DFT results

PET-MAD-S 1.6 (machine-learned potential) run on Ge2Hg2S3Te (Cm, no. 8) finished: volume = 24.3 Å³ per atom
MACE-MPA-0 (machine-learned potential) run on Ga2GeNi12Ta (I4/mmm, no. 139) finished: volume = 11.7 Å³ per atom
r²SCAN run on MAX-phase CGaTa2, biaxial ε∥ = +2%, (0001) plane finished: volume = 14.5 Å³ per atom
LDA run on As3NRu2 (Pm, no. 6) finished: volume = 14.6 Å³ per atom
MACE-MPA-0+D3(BJ) (machine-learned potential) run on C4H5F2NO2 (P21/c, no. 14), at 4.5 GPa finished: volume = 8.2 Å³ per atom [expt.: C4H5F2NO2 (P21/c) at ambient pressure: volume 9.49 Å³/atom (293 K, diffraction)]
rev-vdW-DF2 run on L10 AuCu (P4/mmm), -3% biaxial strain in the (100) plane finished: volume = 14.6 Å³ per atom [expt.: unstrained AuCu (P4/mmm): volume 14.39 Å³/atom (diffraction)]
r2SCAN+D4 run on CH3N3O2Se (P-1, no. 2), at 6 GPa finished: volume = 9.6 Å³ per atom
BEEF-vdW run on bcc copper finished: volume = 12.3 Å³ per atom [expt.: Cu (Fm-3m): volume 11.50 Å³/atom (diffraction)]
rVV10 run on Se2TaTe2Zr (P-3m1, no. 164) finished: volume = 26.9 Å³ per atom
HSEsol run on Pt5Zn intermetallic (P4/mmm, no. 123) finished: volume = 14.5 Å³ per atom
r²SCAN run on CdCu2PbS3Te (Cm, no. 8) finished: volume = 24.1 Å³ per atom
GGA-PBEsol run on Ag2Au5 intermetallic (R-3m, no. 166) finished: volume = 16.9 Å³ per atom